DFT results

Experimentally, Sn3N4 (Fd-3m) has a Vickers hardness of 11 GPa (load 1 N). Calculations on beta-tin nitride with r2SCAN meta-GGA yield a C33 of 274.2 GPa, a C44 of 35.81 GPa, a Hill-averaged Poisson ratio of 0.362, a Vickers hardness (empirical model) of 5.792 GPa, a longitudinal sound speed in the polycrystalline material of 5.489 km/s and a transverse elastic wave velocity in the polycrystal of 2.556 km/s.
Calculations on rutile WO2 (space group P42/mnm) with DFT (PBE) yield a C33 of 505.4 GPa, a C44 of 150.4 GPa and a Hill-averaged Poisson ratio of 0.276.
With DFT (PBEsol), we obtain for tetragonal InAl2P3 (space group I-4m2, No. 119) a C33 of 113.2 GPa, a C44 of 52.71 GPa, a Hill-averaged Poisson ratio of 0.284, a Vickers hardness (empirical model) of 6.105 GPa, a longitudinal sound speed in the polycrystalline material of 6.374 km/s and a transverse elastic wave velocity in the polycrystal of 3.502 km/s.
With DFT (PBEsol), we obtain for tetragonal HfZr2O6 (space group I4/mmm, No. 139) a C33 of 564.1 GPa and a C44 of 69.41 GPa.
Calculations on 2H-niobium disulfide with r2SCAN+D3(BJ) yield a C33 of 52.00 GPa, a C44 of 6.89 GPa and a Hill-averaged Poisson ratio of 0.298.
Experimentally, unstrained AlAs (F-43m) has a Poisson's ratio of 0.27 and a longitudinal speed of sound of 5.7 km/s (approximate, derived from GaAs/AlAs superlattice line frequencies with elastic model, along growth axis, Raman folded acoustic phonons). Experimentally, unstrained AlAs (cubic, F-43m) has a Debye temperature of 417 K (300 K). Calculations on wurtzite AlAs (space group P63mc) (on the lattice of GaAs) with r2SCAN meta-GGA yield a C33 of 163.6 GPa, a C44 of 35.72 GPa, a Hill-averaged Poisson ratio of 0.263, a longitudinal sound speed in the polycrystalline material of 6.052 km/s, a transverse elastic wave velocity in the polycrystal of 3.433 km/s and a θ_D from elastic constants of 401.1 K.
Calculations on trigonal ordered Mg0.5Hg0.5Se (space group P3m1, No. 156) with WC yield a C33 of 68.96 GPa, a C44 of 10.45 GPa, a Hill-averaged Poisson ratio of 0.385, a longitudinal sound speed in the polycrystalline material of 3.388 km/s, a transverse elastic wave velocity in the polycrystal of 1.466 km/s and a θ_D from elastic constants of 161.8 K.
Measurements on Se (P3221) find a C33 of 76.1 GPa (trigonal, single crystal, 298 K) and a C44 of 14.9 GPa (hexagonal, single crystal, 300 K). Calculations on trigonal Se (space group P3221) with DFT-LDA yield a C33 of 116.9 GPa and a C44 of 49.24 GPa.
With DFT (PBE), we obtain for BaO2 (space group I4/mmm) (on the lattice of SrO2) (remark: doubtful) a C33 of 198.7 GPa.
Experimentally, HfO2 (phase not stated) has a Poisson's ratio of 0.25 (bulk value). Calculations on rutile hafnium oxide with BLYP yield a C33 of 432.9 GPa, a C44 of 98.01 GPa and a Hill-averaged Poisson ratio of 0.286.
With optB88-vdW, we obtain for trigonal ordered Sn0.8Si0.2Se2 (space group P-3m1, No. 164) a C33 of 28.27 GPa, a C44 of 9.41 GPa and a Hill-averaged Poisson ratio of 0.265.
Calculations on rhombohedral ordered SnSe0.5S1.5 (space group R-3m, No. 166) with WC yield a C33 of 83.94 GPa, a C44 of 23.68 GPa, a Hill-averaged Poisson ratio of 0.235, a longitudinal sound speed in the polycrystalline material of 3.884 km/s, a transverse elastic wave velocity in the polycrystal of 2.286 km/s and a θ_D from elastic constants of 260.6 K.
Calculations on hexagonal NbW2MoS8 (space group P-6m2, No. 187) with GFN1-xTB (tight binding) (remark: doubtful: it relaxed to a cell whose proportions differ from the given one's by over 8%) yield a C33 of 87.93 GPa, a C44 of 7.18 GPa and a Hill-averaged Poisson ratio of 0.299.
With DFT (PBEsol), we obtain for LiMgBi (space group P4/nmm) a C33 of 57.75 GPa and a C44 of 24.44 GPa.
Calculations on trigonal SrAlGeH (space group P3m1, No. 156) with r2SCAN meta-GGA yield a C33 of 71.70 GPa, a C44 of 41.95 GPa, a Hill-averaged Poisson ratio of 0.181, a longitudinal sound speed in the polycrystalline material of 5.271 km/s, a transverse elastic wave velocity in the polycrystal of 3.288 km/s and a θ_D from elastic constants of 401.3 K.
With DFT (PBEsol), we obtain for tetragonal ordered Zr0.5Hf0.5O2 (space group P-4m2, No. 115) a C33 of 314.2 GPa and a C44 of 25.71 GPa.
With DFT (PBEsol), we obtain for rhombohedral AuCu3O2 (space group R-3m, No. 166) a C33 of 136.1 GPa, a C44 of 5.00 GPa, a Hill-averaged Poisson ratio of 0.480, a longitudinal sound speed in the polycrystalline material of 3.971 km/s, a transverse elastic wave velocity in the polycrystal of 0.784 km/s and a θ_D from elastic constants of 111.5 K.
As measured, ZnS (P63mc) has a C33 of 138 GPa (single crystal, ultrasonic), a C44 of 28.6 GPa and a Poisson's ratio of 0.31 (single crystal). As measured, ZnS (F-43m) has a longitudinal speed of sound of 5.398 km/s (295 K, Voigt-Reuss-Hill average of measured elastic constants). As measured, ZnS (sphalerite, F-43m) has a transverse speed of sound of 2.56 km/s (mean value for mineral) and a Debye temperature of 310 K. With DFT-LDA, we obtain for wurtzite zinc sulfide a C33 of 164.7 GPa, a C44 of 30.55 GPa, a Hill-averaged Poisson ratio of 0.314, a longitudinal sound speed in the polycrystalline material of 5.596 km/s, a transverse elastic wave velocity in the polycrystal of 2.912 km/s and a θ_D from elastic constants of 365.4 K.
Calculations on trigonal Cd2MgS2Se (space group P3m1, No. 156) with DFT (PBE) yield a C33 of 85.05 GPa, a C44 of 14.54 GPa, a Hill-averaged Poisson ratio of 0.349, a longitudinal sound speed in the polycrystalline material of 4.212 km/s, a transverse elastic wave velocity in the polycrystal of 2.030 km/s and a θ_D from elastic constants of 228.7 K.
Experimentally, BN (cubic, F-43m) has a Poisson's ratio of 0.121 (298 K, isotropic aggregate average from single-crystal elastic constants). Calculations on hexagonal boron nitride (space group P-6m2, No. 187) with GFN1-xTB (tight binding) yield a C33 of 9.90 GPa, a C44 of 0.40 GPa and a Hill-averaged Poisson ratio of 0.240.
Calculations on GaBAs2 (space group P-4m2) with DFT (PBEsol) yield a C33 of 180.2 GPa, a C44 of 80.74 GPa, a Hill-averaged Poisson ratio of 0.216, a Vickers hardness (empirical model) of 10.16 GPa, a longitudinal sound speed in the polycrystalline material of 5.886 km/s and a transverse elastic wave velocity in the polycrystal of 3.541 km/s.
Measurements on InP (F-43m) find a Poisson's ratio of 0.292 (isotropic average of measured elastic constants), a microindentation hardness of 4.1 GPa and a longitudinal speed of sound of 4.99 km/s. Measurements on InP (zincblende, F-43m) find a transverse speed of sound of 3.103 km/s (300 K, one of two shear modes). With RPBE+D3, we obtain for WZ indium phosphide a C33 of 124.0 GPa, a C44 of 24.80 GPa, a Hill-averaged Poisson ratio of 0.286, a Vickers hardness (empirical model) of 4.554 GPa, a longitudinal sound speed in the polycrystalline material of 4.659 km/s and a transverse elastic wave velocity in the polycrystal of 2.550 km/s.
Calculations on tetragonal Ge3C (space group P-4m2, No. 115) with DFT-LDA yield a C33 of 195.7 GPa, a C44 of 88.24 GPa, a Hill-averaged Poisson ratio of 0.244, a Vickers hardness (empirical model) of 10.33 GPa, a longitudinal sound speed in the polycrystalline material of 5.907 km/s and a transverse elastic wave velocity in the polycrystal of 3.438 km/s.
Calculations on ScCu2AlO4 (space group P-3m1) with r2SCAN meta-GGA yield a C33 of 487.4 GPa, a C44 of 28.99 GPa, a Hill-averaged Poisson ratio of 0.336, a longitudinal sound speed in the polycrystalline material of 7.111 km/s, a transverse elastic wave velocity in the polycrystal of 3.537 km/s and a θ_D from elastic constants of 526.4 K.
As measured, MgSiN2 (Pna21) has a Poisson's ratio of 0.246 (powder), a longitudinal speed of sound of 10.33 km/s (polycrystal), a transverse speed of sound of 5.99 km/s (polycrystal) and a Debye temperature of 900 K (polycrystal, from elastic constants). Calculations on trigonal magnesium silicon nitride (space group P3m1, No. 156) with DFT (PBE) yield a C33 of 313.5 GPa, a C44 of 59.80 GPa, a Hill-averaged Poisson ratio of 0.268, a longitudinal sound speed in the polycrystalline material of 9.282 km/s, a transverse elastic wave velocity in the polycrystal of 5.223 km/s and a θ_D from elastic constants of 775.9 K.
With DFT (PBEsol), we obtain for ScInN2 (space group R-3m) a C33 of 357.7 GPa, a C44 of 86.11 GPa, a Hill-averaged Poisson ratio of 0.261, a longitudinal sound speed in the polycrystalline material of 7.225 km/s, a transverse elastic wave velocity in the polycrystal of 4.111 km/s and a θ_D from elastic constants of 594.4 K.
With PBE+D3(BJ), we obtain for tetragonal gallium phosphate (space group I-4, No. 82) a C33 of 59.21 GPa, a C44 of 22.96 GPa, a Hill-averaged Poisson ratio of 0.217, a longitudinal sound speed in the polycrystalline material of 4.061 km/s, a transverse elastic wave velocity in the polycrystal of 2.441 km/s and a θ_D from elastic constants of 328.8 K.
With DFT (PBEsol), we obtain for tetragonal GaAl2Sb3 (space group I-4m2, No. 119) (remark: doubtful) a C33 of 80.34 GPa.
Calculations on trigonal SnPtS2Se2 (space group P3m1, No. 156) with r2SCAN+rVV10 yield a C33 of 27.70 GPa, a C44 of 11.95 GPa and a Hill-averaged Poisson ratio of 0.248.
With DFT (PBE), we obtain for trigonal ScCu2GaO4 (space group P-3m1, No. 164) a C33 of 395.6 GPa and a C44 of 24.07 GPa.
Calculations on tetragonal In2AlAs3 (space group I-4m2, No. 119) with DFT (PBEsol) yield a C33 of 85.51 GPa, a C44 of 39.17 GPa, a Hill-averaged Poisson ratio of 0.288, a Vickers hardness (empirical model) of 4.525 GPa, a longitudinal sound speed in the polycrystalline material of 4.459 km/s and a transverse elastic wave velocity in the polycrystal of 2.433 km/s.
Calculations on hexagonal LaAg2Al3 (space group P6/mmm, No. 191) with DFT (PBEsol) yield a C33 of 181.8 GPa, a C44 of 58.69 GPa, a Hill-averaged Poisson ratio of 0.253, a longitudinal sound speed in the polycrystalline material of 5.156 km/s, a transverse elastic wave velocity in the polycrystal of 2.963 km/s and a θ_D from elastic constants of 364.8 K.